DFT results

Within r2SCAN+U, Cs4FeRuO6 (Amm2, No. 38) is found to have a density of 5.44 g/cm³, an energy above competing phases of 66 meV/atom and a states at Fermi level of 0.31 per eV per atom. MgGeWO6 (P42nm) was studied in r2SCAN+U, where its net moment equals 0.00 μB per atom. Within DFT (r2SCAN), Ba2CaAl2O6 (R-3m, No. 166) (temperature: 600) is found to have a lattice thermal conductivity in its best direction at 600 K by the Boltzmann equation in r2SCAN of 1.30 W/(m K), a mean lattice thermal conductivity with one isotope of each element at 600 K by the Boltzmann equation in r2SCAN of 1.23 W/(m K), a share of the heat-carrying phonons' scattering that is by four-phonon collisions at 600 K by the Boltzmann equation in r2SCAN of 20.0 %, a free path beyond which half of the heat is carried at 600 K by the Boltzmann equation in r2SCAN of 12.3 nm, a lattice thermal conductivity along a at 600 K by the Boltzmann equation in r2SCAN of 1.30 W/(m K) and a lattice thermal conductivity along b at 600 K by the Boltzmann equation in r2SCAN of 1.30 W/(m K). Within r2SCAN, with independent particles, Al3Te5 (Pmma, No. 51) (gap: own, wavelength: 248, period: 100, width: 30, height: 150) is found to have a film's refractive index n at 248 nm of 2.74 and a film's extinction coefficient k at 248 nm of 2.11. ZnGa5Al6Nb3O24 (Cm, No. 8) was studied in DFT (r2SCAN), where its electronic permittivity equals 4.40, its lowest optical vibration equals -70 cm⁻¹, its highest vibration at Γ, with the longitudinal shift equals 855 cm⁻¹, its largest principal Born charge of Nb equals 13.78 e and its largest principal refractive index equals 2.43. Within DFT (r2SCAN), a (013)-oriented surface of Al3Si2 (Pmma, No. 51) is found to have a surface energy of 1.08 J/m². Within DFT (r2SCAN), RbSnF3 (Pnma, No. 62) is found to have a density of 4.31 g/cm³, an energy above competing phases of 6 meV/atom and a cohesive energy of 4.03 eV/atom. BaSm2PtO5 (P4/mbm, No. 127) was studied in hybrid DFT (HSE06) (remark: 4f levels left out), where its calculated band gap equals 3.89 eV. Within r2SCAN, from the Fermi surface, HfBeGa2 (P4/mmm) is found to have a mean plasma frequency of 6.37 eV. Within DFT (r2SCAN), a (102)-oriented surface of InGaAsP (I212121, No. 24) is found to have a surface energy of 0.70 J/m². Within DFT (r2SCAN), a (112)-oriented surface of Be2GeO4 (I-4, No. 82) is found to have a surface energy of 1.42 J/m². Sc2PtB3C3Bi (R3, No. 146) was studied in DFT (r2SCAN), where its volume equals 14.2 Å³ per atom. Within DFT (r2SCAN), yttrium dititanate (P21, No. 4) is found to have a volume of 11.7 Å³ per atom. Measurements on Y2Ti2O7 (Fd-3m) find a volume of 11.70 Å³/atom (293 K, diffraction). Ti4NbC3N2 (R-3m, No. 166) was studied in DFT (r2SCAN), where its energy of formation equals -1.33 eV per atom. KRh2As2 (I4/mmm, No. 139) was studied in DFT (r2SCAN), where its volume equals 21.4 Å³ per atom. Within r2SCAN+rVV10, BaZnPbSb (I4/mmm, No. 139) is found to have a shear modulus of 20 GPa and a Young's modulus of 51 GPa.